First-principles data

BeCd4SeTe4 (space group R3m, no. 160)
functional: DFT-PBEsol
remark: without LO-TO splitting
highest zone-center phonon: 462 cm-1

LiNbIrTl (space group F-43m, no. 216)
functional: DFT-PBEsol
remark: doubtful
mean electronic relative permittivity: 25.84
mean lattice thermal conductivity at 300 K: 6.523 W/(m K)
mean lattice thermal conductivity at 300 K with a single isotope of each element: 6.548 W/(m K)
long-wavelength refractive index (mean over directions): 5.083

dicobalt nitride (Co2N) (space group Pnnm, no. 58)
functional: rev-vdW-DF2
density of states within about 0.2 eV of the Fermi level: 0.898 states/eV per atom

TaRuCoCu (space group F-43m)
functional: PET-OMat-S (machine-learned potential)
bulk modulus: 202 GPa

LaGaAl (space group Amm2, no. 38)
functional: PET-OMat-S (machine-learned potential)
shear modulus (Hill average): 48.17 GPa
Young's modulus (Hill average): 115.1 GPa
highest zone-centre vibration of the computed cell: 317.6 cm⁻¹
Poisson's ratio (Hill average): 0.195
longitudinal speed of sound in a polycrystal: 4.903 km/s
transverse speed of sound in a polycrystal: 3.017 km/s

quartz (silica) (space group P3221, no. 154), under 4.5 GPa
functional: DFT-r2SCAN
change in volume: -8.828 %

GaAl6N4As3 (space group R3m)
functional: SevenNet-0 (machine-learned potential)
remark: doubtful: it relaxed to a cell whose proportions differ from the given one's by over 8%
shear modulus (Hill average): 25.67 GPa
Young's modulus (Hill average): 70.59 GPa
elastic constant C11: 125.5 GPa
elastic constant C12: 55.48 GPa
elastic constant C13: 81.58 GPa
elastic constant C33: 198.8 GPa

MgPt2In (space group I4/mmm, no. 139)
functional: SevenNet-l3i5 (machine-learned potential)
shear modulus (Hill average): 38.52 GPa
Young's modulus (Hill average): 106.3 GPa
elastic constant C11: 188.8 GPa
elastic constant C12: 114.7 GPa
elastic constant C13: 128.1 GPa
elastic constant C33: 206.8 GPa

Ti4N (space group Pm-3m, no. 221)
functional: DFT (LDA)
remark: doubtful: it includes the strain energy of another functional's geometry
formation energy: -1.01 eV/atom

Al4N3P (space group P3m1, no. 156), under 12 GPa
functional: MACE-MPA-0 (machine-learned potential)
lowest optical phonon at the zone centre (negative if imaginary): 86.44 cm⁻¹

Al2SnS (space group I-42d)
functional: DFT-r2SCAN
remark: without LO-TO splitting
highest zone-center phonon: 352 cm-1

Ca2ZnNAs (space group P21/m, no. 11)
functional: DFT-r2SCAN
volume: 19.6 Å³/atom

tetragonal strontium magnesium molybdate
functional: SevenNet-0 (machine-learned potential)
volume: 12.8 Å³/atom
experiment: Sr2MgMoO6 (P-1): volume 12.27 Å³/atom (diffraction)

Mg4Zn4S5Se3 (space group R3m)
functional: DFT-r2SCAN
lattice constant a: 3.973 Å
lattice constant c: 78.38 Å
density: 3.515 g/cm³
mean distance to the nearest neighbour: 2.402 Å

AgSiSb (space group R3m, no. 160)
functional: DFT (LDA)
calculated smallest direct gap: 1.432 eV

Mn4Co3Ni (space group P4/mmm)
functional: HISS
magnetic moment: 2.91 μB/atom

Al5NP3As (space group Imm2, no. 44)
functional: PET-OMAD-S (machine-learned potential)
formation energy: -0.57 eV/atom

CuPdAg4 (space group Pmmm)
functional: DFT-PBEsol
formation energy: 0.01 eV/atom

RbReCl6 (space group R-3, no. 148), ε_biax = -1% in the (10-10) plane
functional: DFT-PBEsol
magnetic moment: 0.25 μB/atom

Ca2MgPAs (space group Cmc21), +1.6% biaxial strain in the (010) plane
functional: DFT-r2SCAN
volume: 25.0 Å³/atom

LaYBi2 (space group C2/m, no. 12)
functional: DFT-PBEsol
volume: 32.7 Å³/atom

TiAlO3 (space group R-3), +1% biaxial strain in the (0001) plane
functional: r2SCAN+D3(BJ)-ATM
density of states within about 0.2 eV of the Fermi level: 0.399 states/eV per atom
spin polarisation near the Fermi level: 100 %
largest spin moment on one atom: 0.734 μB
energy relative to the unstrained cell: 2.714 meV/atom
mean in-plane stress, positive in tension: 4.471 GPa

Na2AgAsO4 (space group I-4, no. 82)
functional: rev-vdW-DF2
volume: 14.2 Å³/atom

Ga3AlN3As (space group Pm, no. 6)
functional: DFT-HSE06
formation energy: -0.43 eV/atom